Relaxed structures from a DFT study of Pt on Al's site in AlF3 (R-3c)

They can include metastable forms and reference structures, such as a clean host or a free molecule. Learned potentials proposed many of the starting structures, and made any amorphous part.

A periodic cell (Al15F48Pt, charge -4, net moment 1 μB), relaxed in HSE06 with forces of up to 0.16 eV/Å left:
64
Lattice="-4.884 -8.4593 0 -9.768 0 0 -4.884 -2.8198 -8.323" pbc="T T T"
Al -14.652 -11.156 -8.311
Al -12.12 -6.996 -8.287
Al -16.897 -7.078 -8.216
F -10.874 -8.006 -7.499
F -15.179 -6.851 -7.475
Pt -14.172 -3.725 -7.508
F -7.126 -5.386 -7.406
F -14.184 -9.703 -7.346
F -16.381 -8.619 -7.276
F -11.555 -5.615 -7.316
F -11.148 -2.995 -7.259
F -8.917 -3.762 -7.174
F -6.713 -2.777 -7.176
F -9.093 -9.772 -7.141
F -8.568 -7.263 -7.117
F -13.132 -7.518 -6.957
Al -14.743 -8.277 -6.385
Al -9.654 -8.449 -6.279
Al -12.307 -4.155 -6.32
Al -7.349 -4.053 -6.275
F -10.881 -9.396 -5.318
F -15.671 -9.381 -5.221
F -10.155 -7.003 -5.219
F -8.355 -5.222 -5.227
F -5.979 -4.558 -5.168
F -10.797 -4.531 -5.213
F -13.387 -8.853 -5.088
F -15.086 -7.021 -5.113
F -13.128 -5.341 -5.058
F -12.57 -2.74 -5.09
F -8.397 -8.721 -4.99
F -7.793 -2.817 -4.996
Al -12.214 -9.766 -4.164
Al -9.759 -5.579 -4.188
Al -4.879 -5.567 -4.169
Al -17.011 -9.793 -4.148
F -11.71 -8.299 -3.285
F -11.004 -2.443 -3.343
F -6.352 -5.85 -3.16
F -4.475 -4.127 -3.157
F -6.129 -2.259 -3.194
F -6.862 -8.381 -3.115
F -13.664 -6.607 -3.085
F -8.713 -6.627 -3.118
F -11.177 -5.92 -3.137
F -9.29 -4.189 -3.135
F -3.68 -1.729 -2.969
F -8.578 -1.749 -2.944
Al -12.218 -6.997 -2.069
Al -9.784 -2.771 -2.06
Al -4.821 -2.746 -2.057
Al -7.235 -6.979 -2.018
F -10.958 -3.944 -1.351
F -12.992 -8.19 -1.215
F -6.019 -3.76 -1.22
F -10.504 -1.51 -1.203
F -10.663 -7.281 -1.125
F -5.853 -7.159 -1.114
F -8.329 -8.061 -1.045
F -12.631 -5.592 -1.042
F -7.786 -5.56 -1.004
F -3.549 -3.252 -0.967
F -5.253 -1.331 -1.027
F -8.458 -3.249 -0.921

A periodic cell (Al15F48Pt, charge -2, net moment 1 μB), relaxed in HSE06:
64
Lattice="-4.884 -8.4593 0 -9.768 0 0 -4.884 -2.8198 -8.323" pbc="T T T"
Pt -5.569 -3.056 -7.541
F -11.998 -10.348 -7.444
F -14.357 -9.887 -7.297
F -16.076 -8.118 -7.262
F -11.109 -8.027 -7.286
F -13.606 -7.442 -7.28
F -11.738 -5.691 -7.268
F -6.881 -5.703 -7.284
F -13.617 -4.159 -7.287
F -8.714 -3.907 -7.309
F -11.155 -3.239 -7.313
F -8.72 -7.277 -7.245
F -9.075 -9.7 -7.147
Al -14.64 -8.487 -6.256
Al -12.208 -4.256 -6.272
Al -7.241 -4.229 -6.272
Al -9.703 -8.423 -6.233
F -12.624 -2.802 -5.267
F -15.662 -9.526 -5.212
F -10.743 -9.504 -5.193
F -13.226 -8.874 -5.229
F -15.001 -7.081 -5.218
F -10.172 -7.027 -5.189
F -8.339 -5.271 -5.227
F -10.778 -4.576 -5.194
F -5.861 -4.64 -5.157
F -8.314 -8.704 -5.073
F -13.164 -5.31 -5.137
F -7.699 -2.882 -5.133
Al -12.193 -1.417 -4.171
Al -7.298 -1.423 -4.173
Al -14.622 -5.684 -4.139
Al -9.752 -5.637 -4.141
F -6.377 -5.966 -3.266
F -11.734 -8.447 -3.224
F -11.181 -2.565 -3.233
F -6.875 -8.505 -3.121
F -13.611 -6.728 -3.134
F -8.718 -6.695 -3.135
F -11.18 -6.008 -3.1
F -4.456 -4.265 -3.098
F -9.332 -4.229 -3.116
F -6.27 -2.472 -3.125
F -8.724 -1.782 -3.122
F -3.841 -1.813 -3.136
Al -7.246 -7.048 -2.079
Al -9.786 -2.811 -2.063
Al -4.859 -2.846 -2.087
Al -12.225 -7.139 -2.034
F -5.781 -7.146 -1.275
F -13.042 -8.263 -1.108
F -8.355 -8.147 -1.148
F -10.697 -7.4 -1.085
F -7.777 -5.606 -1.078
F -10.773 -4.002 -1.077
F -5.898 -3.882 -1.071
F -3.431 -3.194 -1.06
F -10.424 -1.555 -1.112
F -5.257 -1.443 -1.056
F -12.62 -5.674 -1.022
F -8.347 -3.18 -1.02
Al -12.196 -4.268 -0.013
Al -7.306 -4.256 -0.011
Al -4.838 -0.016 -0.034

A periodic cell (Al15F48Pt, charge -3), relaxed in HSE06 with forces of up to 0.16 eV/Å left:
64
Lattice="-4.884 -8.4593 0 -9.768 0 0 -4.884 -2.8198 -8.323" pbc="T T T"
F -11.114 -8.079 -7.326
F -16.032 -8.049 -7.273
F -13.504 -7.549 -7.271
F -8.715 -7.39 -7.278
F -11.746 -5.636 -7.282
F -7.097 -5.591 -7.299
F -14.449 -5.387 -7.334
Pt -14.196 -3.451 -7.294
F -11.149 -3.071 -7.273
F -14.231 -9.866 -7.246
F -9.125 -9.819 -7.203
F -8.931 -3.945 -7.243
F -6.794 -2.907 -7.244
Al -9.723 -8.503 -6.268
Al -12.285 -4.14 -6.28
Al -7.388 -4.143 -6.267
Al -14.62 -8.433 -6.242
F -10.8 -9.54 -5.252
F -15.648 -9.435 -5.191
F -13.223 -8.797 -5.183
F -10.148 -7.057 -5.205
F -15.015 -7.029 -5.212
F -8.37 -5.266 -5.2
F -10.787 -4.579 -5.227
F -8.334 -8.749 -5.109
F -13.136 -5.29 -5.075
F -6.015 -4.573 -5.15
F -12.501 -2.754 -5.077
F -7.843 -2.831 -5.056
Al -12.204 -9.84 -4.153
Al -9.77 -5.606 -4.158
Al -4.881 -5.592 -4.198
Al -7.275 -9.815 -4.108
F -11.675 -8.377 -3.275
F -6.336 -5.938 -3.207
F -11.141 -2.501 -3.207
F -6.89 -8.413 -3.11
F -8.728 -6.658 -3.11
F -13.639 -6.636 -3.122
F -11.19 -5.954 -3.122
F -9.368 -4.188 -3.114
F -4.496 -4.169 -3.141
F -6.276 -2.413 -3.122
F -8.711 -1.692 -3.085
F -3.834 -1.71 -3.07
Al -12.206 -7.057 -2.086
Al -4.87 -2.78 -2.084
Al -7.24 -7 -2.021
Al -9.781 -2.724 -2.02
F -13.001 -8.224 -1.23
F -10.462 -1.434 -1.208
F -10.682 -7.316 -1.075
F -5.869 -7.129 -1.089
F -7.783 -5.543 -1.084
F -10.781 -3.933 -1.069
F -5.878 -3.84 -1.061
F -8.287 -3.152 -1.101
F -3.457 -3.178 -1.073
F -5.292 -1.372 -1.064
F -8.34 -8.079 -1.04
F -12.589 -5.623 -1.027
Al -9.758 -8.425 -0.002
Al -12.184 -4.199 -0.007
Al -7.306 -4.184 -0.006

A periodic cell (Al15F48Pt, charge -2, net moment 1 μB), relaxed in DD-RSH-CAM with forces of up to 0.21 eV/Å left:
64
Lattice="-4.884 -8.4593 0 -9.768 0 0 -4.884 -2.8198 -8.323" pbc="T T T"
Pt -5.58 -3.046 -7.547
F -12.009 -10.35 -7.429
F -14.454 -9.899 -7.29
F -15.996 -8.001 -7.264
F -11.045 -7.96 -7.306
F -13.536 -7.558 -7.282
F -6.987 -5.659 -7.319
F -13.579 -4.076 -7.256
F -8.679 -3.83 -7.294
F -11.106 -3.342 -7.326
F -8.647 -7.367 -7.22
F -11.848 -5.713 -7.247
F -9.16 -9.714 -7.101
Al -14.627 -8.496 -6.258
Al -12.202 -4.261 -6.267
Al -7.258 -4.226 -6.263
Al -9.71 -8.418 -6.22
F -12.515 -2.793 -5.279
F -15.727 -9.415 -5.223
F -10.807 -9.409 -5.191
F -13.289 -8.984 -5.218
F -14.862 -7.085 -5.222
F -10.085 -7.018 -5.193
F -8.386 -5.195 -5.227
F -5.918 -4.751 -5.197
F -10.823 -4.656 -5.185
F -8.382 -8.789 -5.052
F -13.218 -5.205 -5.123
F -7.583 -2.892 -5.112
Al -12.192 -1.419 -4.174
Al -7.298 -1.421 -4.168
Al -14.625 -5.684 -4.149
Al -9.753 -5.635 -4.143
F -6.332 -6.067 -3.292
F -11.112 -2.474 -3.255
F -11.846 -8.436 -3.233
F -6.993 -8.512 -3.12
F -13.561 -6.608 -3.119
F -8.678 -6.621 -3.145
F -11.126 -6.084 -3.096
F -4.6 -4.258 -3.11
F -9.42 -4.238 -3.117
F -6.209 -2.358 -3.116
F -8.656 -1.879 -3.108
F -3.773 -1.926 -3.135
Al -7.26 -7.051 -2.096
Al -9.781 -2.82 -2.07
Al -4.859 -2.844 -2.086
Al -12.218 -7.126 -2.041
F -5.833 -7.253 -1.306
F -13.088 -8.179 -1.128
F -8.398 -8.047 -1.135
F -10.741 -7.501 -1.087
F -7.664 -5.595 -1.105
F -10.836 -3.922 -1.096
F -5.957 -3.771 -1.063
F -3.494 -3.31 -1.063
F -10.327 -1.565 -1.12
F -5.126 -1.439 -1.057
F -12.508 -5.687 -0.996
F -8.406 -3.272 -1.002
Al -12.189 -4.264 -0.01
Al -7.301 -4.267 -0.01
Al -4.83 -0.014 -0.029

A periodic cell (Al15F48Pt, charge -3), relaxed in DD-RSH-CAM with forces of up to 0.11 eV/Å left:
64
Lattice="-4.884 -8.4593 0 -9.768 0 0 -4.884 -2.8198 -8.323" pbc="T T T"
Al -14.648 -11.244 -8.319
F -11.05 -7.987 -7.341
F -15.964 -7.936 -7.28
F -13.457 -7.609 -7.265
F -8.636 -7.473 -7.253
F -11.835 -5.644 -7.266
F -7.165 -5.584 -7.315
F -14.458 -5.386 -7.299
Pt -14.185 -3.464 -7.286
F -11.134 -3.188 -7.312
F -14.365 -9.852 -7.249
F -9.211 -9.844 -7.157
F -8.9 -3.854 -7.211
F -6.748 -2.992 -7.235
Al -9.721 -8.496 -6.266
Al -7.393 -4.165 -6.254
Al -12.283 -4.146 -6.269
Al -14.618 -8.413 -6.246
F -10.86 -9.444 -5.266
F -15.72 -9.306 -5.201
F -13.289 -8.913 -5.196
F -10.058 -7.056 -5.201
F -14.884 -7.025 -5.201
F -8.411 -5.202 -5.194
F -10.821 -4.66 -5.232
F -6.041 -4.669 -5.174
F -8.402 -8.843 -5.086
F -12.365 -2.748 -5.111
F -13.171 -5.192 -5.037
F -7.72 -2.848 -5.046
Al -12.2 -9.84 -4.16
Al -9.775 -5.609 -4.162
Al -4.88 -5.591 -4.192
Al -17.043 -9.816 -4.12
F -11.793 -8.364 -3.292
F -6.301 -6.028 -3.231
F -11.074 -2.398 -3.23
F -7.021 -8.424 -3.095
F -8.699 -6.578 -3.105
F -13.593 -6.532 -3.104
F -11.142 -6.028 -3.124
F -9.453 -4.191 -3.126
F -4.626 -4.175 -3.131
F -6.205 -2.294 -3.123
F -8.641 -1.791 -3.084
F -3.76 -1.841 -3.076
Al -12.207 -7.048 -2.091
Al -4.868 -2.783 -2.081
Al -7.259 -6.992 -2.034
Al -9.773 -2.735 -2.042
F -13.066 -8.138 -1.239
F -10.341 -1.429 -1.23
F -10.727 -7.419 -1.095
F -5.92 -7.195 -1.116
F -7.687 -5.524 -1.091
F -10.847 -3.84 -1.096
F -5.949 -3.726 -1.06
F -3.523 -3.285 -1.06
F -8.359 -3.232 -1.081
F -5.154 -1.37 -1.067
F -8.379 -7.972 -1.004
F -12.476 -5.63 -1.01
Al -12.176 -4.194 -0.005
Al -7.316 -4.175 0
